First-principles data

When the copper nickel zinc germanide CuNiZn<sub>2</sub>Ge [P2/c] (2 + 2 superlattice) is calculated with r2SCAN, the ρ is 7.772 g cm⁻³, the average nearest-neighbor distance ⟨d<sub>NN</sub>⟩ is 2.416 Å, the lattice parameter along the a axis is 5.045 Å, the lattice constant b is 8.034 Å, the unit-cell parameter c is 6.866 Å and the angle β between the conventional lattice vectors a and c is 90.01 deg.

When the yttrium cobalt ruthenium silicide Y<sub>2</sub>Co<sub>3</sub>RuSi<sub>4</sub> [P-4m2] is calculated with r2SCAN (remark: doubtful), the maximum local spin moment is 0.579 Bohr magnetons.

When rhombohedral perovskite potassium niobium oxide is calculated with PET-OMAD-S+D3(BJ) (machine-learned potential), the average volume per atom is 13 Å3/atom. In experiments on KNbO3 (P4mm), the volume is 12.98 Å³/atom (diffraction).

When YSeS [Pmmn] (2 + 2 superlattice) is calculated with WC (remark: doubtful: it includes the strain energy of another functional's geometry), the formation energy from the elements is -1.8 eV per atom.

When LiYbAg<sub>2</sub>SbP [P-3m1] (2 + 2 superlattice) is calculated with r2SCAN, the ρ is 7.656 g cm⁻³, the average nearest-neighbor distance ⟨d<sub>NN</sub>⟩ is 2.720 Å, the lattice parameter along the a axis is 4.371 Å, the unit-cell parameter c is 14.38 Å, the mean nearest-neighbour (NN) distance of phosphorus for a coordination number of 10 is 2.877 Å and the mean nearest-neighbour (NN) distance of antimony for a coordination number of 10 is 3.039 Å.

When ordered ZnSe<sub>0.25</sub>Te<sub>0.75</sub> [R3m] is calculated with Stillinger-Weber (force field), the average volume per atom is 27 Å3/atom.

When Sc<sub>2</sub>Al intermetallic [P6<sub>3</sub>/mmc] is calculated with r2SCAN, the average volume per atom is 21 Å3/atom.

When Rb<sub>2</sub>Cu<sub>2</sub>SSe [Amm2] is calculated with PBE0, the calculated electronic band gap is 3.4 eV.

We ran PET-OMat-S (machine-learned potential) on Rh<sub>10</sub>SnPb intermetallic [Cmmm] (1 + 1 superlattice) and found that its isotropic shear modulus μ (Hill approximation) is 83.70 GPa, its isotropic Young's modulus in the Voigt–Reuss–Hill (VRH) scheme is 220.5 GPa, its Poisson's ratio from the Hill-averaged bulk and shear moduli is 0.317, its polycrystalline longitudinal elastic wave velocity v<sub>l</sub> is 5.050 km s⁻¹, its polycrystalline transverse sound velocity is 2.612 km s⁻¹ and its Debye temperature from elastic constants is 350.8 K.

When the copper thallium selenide CuTlSe<sub>2</sub> [I-42d] is calculated with HSEsol, the calculated electronic band gap is 0.0 eV.

We ran optPBE-vdW on Ba<sub>2</sub>H<sub>2</sub>O<sub>2</sub>BrCl [P3m1] (1 + 1 superlattice) (remark: doubtful) and found that its directional harmonic mean hole mass ⟨1/m<sub>h</sub>*⟩⁻¹ is 4.977 mₑ.

We ran r2SCAN on FeCo<sub>2</sub>Ni<sub>2</sub>Pt intermetallic [Amm2] (1 + 1 superlattice) and found that its calculated electronic band gap is 0.0 eV.